| compound | space group | case | expt. | theory | result |
|---|---|---|---|---|---|
| NaLi3O2 | P-4m2 | - | - | r2SCAN meta-GGA | mean atomic volume 9.7 Å3/atom |
| TiC/2.1 nm HfO2/0.7 nm SiO2 (O plane: 3 C, contact plane: 3 Hf + 1 Ta) | - | - | - | drift-diffusion with the PBEsol/HSE06 barrier | Vth 0.394 V; channel charge density 4.23 10¹²/cm² |
| cubic Sc2O3 | Ia-3, No. 206 | - | - | r2SCAN meta-GGA | magnetic moment 0.00 μ_B/atom |
| Pt3Sn/Ru/Pt(111) at −1.2% strain, 100 °C | - | - | - | RPBE energies in a Boltzmann average over cells with 0 to 3 CO | Θ_CO 0.004 ML |
| Hf2NiPt5 | P-62m, No. 189 | - | - | r2SCAN meta-GGA | formation energy from the elements -1.03 eV/atom |
| Rb2TiCl4F2 | C2/m, No. 12 | - | - | r²SCAN+rVV10 | D_calc 3.00 g/cm^3; formation energy ΔEcp relative to the most competing phases 19 meV atom⁻¹; cohesive energy 4.15 eV/atom |
| Ba2SiSe4 | Pnma, No. 62 | - | - | r²SCAN+rVV10 | mean atomic volume 29.5 Å3/atom |
| ThOSe | P4/nmm, No. 129 | - | density = 9.49 g/cm³ (PbFCl type, X-ray density, X-ray diffraction) | r²SCAN+rVV10 | D_calc 9.48 g/cm^3; formation energy ΔEcp relative to the most competing phases -61 meV atom⁻¹; cohesive energy 7.20 eV/atom |
| Au on Pd(100) (strain +2%, substrate temperature 330 K, deposition rate 0.05 ML/s) | - | - | - | VASP (PBE) | activation energy for terrace diffusion 0.644 eV; step-descent barrier 0.518 eV; log₁₀ of the island number density in cm⁻² 12.81; exposed seed area fraction after 1 ML of deposition 3.81 %; proportion of atoms substituted into the seed layer by exchange 0.2 % |
| Sr2BiGaO6 | P21/c | - | - | r2SCAN meta-GGA | electronic part of the relative permittivity at the r²SCAN level 5.12 |
| TlLaOF2 | R-3m, No. 166 | - | - | vdW-DF-cx | magnetic moment 0.00 μ_B/atom |
| KCaP | Pnma | - | - | an estimate of Eu²⁺'s light (r²SCAN+U ΔSCF and a learned potential's force constants, scaled to measurement) | estimated Eu²⁺ 5d–4f emission energy 1.88 eV |
| Ra2Pt | Fm-3m | (111) surface | - | r²SCAN+rVV10 | surface energy σ 0.40 J m⁻² |
| Ruddlesden–Popper K2La2Ti3O10 | - | - | band gap = 3.63 eV (powder, diffuse reflectance) | HSE06 hybrid DFT | calculated band gap Eg 3.58 eV |
| fcc Au(100) surface | - | - | Au (fcc, Fm-3m): mean surface energy = 1.4 J/m² (solid surface tension) | r2SCAN meta-GGA | surface energy σ 1.05 J m⁻² |
| Li2ZnAl2O5 | C2/m | - | - | r2SCAN meta-GGA | D_calc 4.22 g/cm^3; formation energy ΔEcp relative to the most competing phases 44 meV atom⁻¹; cohesive energy 5.26 eV/atom |
| Ir3Be2 | I4/mmm | - | - | r2SCAN meta-GGA | mean atomic volume 11.8 Å3/atom |
| LaMgI5 | Cmcm, No. 63 | - | - | r²SCAN+rVV10 | D_calc 4.99 g/cm^3; formation energy ΔEcp relative to the most competing phases 21 meV atom⁻¹; cohesive energy 3.42 eV/atom |
| SnSiO4 | Cmcm, No. 63 | - | - | r²SCAN+rVV10 | magnetic moment 0.00 μ_B/atom |
| Al2O3: α-Al2O3 with 1 O and 1 H added, in charge state −1, structure 88977a | - | - | - | Our DFT code (PBEsol) | E − E_initial -1.26 eV |
| L10 CuAu | P4/mmm | (101) surface | - | RPBE | adsorption energy of atomic hydrogen at the GGA-RPBE level 0.19 eV; adsorption energy of CO calculated with the RPBE functional -0.37 eV; H adsorption energy minus CO adsorption energy (RPBE) 0.56 eV |
| Tl2BeTe2 | P-4m2, No. 115 | - | - | r²SCAN+rVV10 | magnetic moment 0.00 μ_B/atom |
| AgBe2InTe4 | I-4, No. 82 | - | - | r2SCAN meta-GGA | D_calc 5.64 g/cm^3; formation energy ΔEcp relative to the most competing phases 27 meV atom⁻¹; cohesive energy 3.14 eV/atom |
| TcPt3B(01-11) surface | P3m1, No. 156 | - | - | r2SCAN meta-GGA | surface energy σ 1.45 J m⁻² |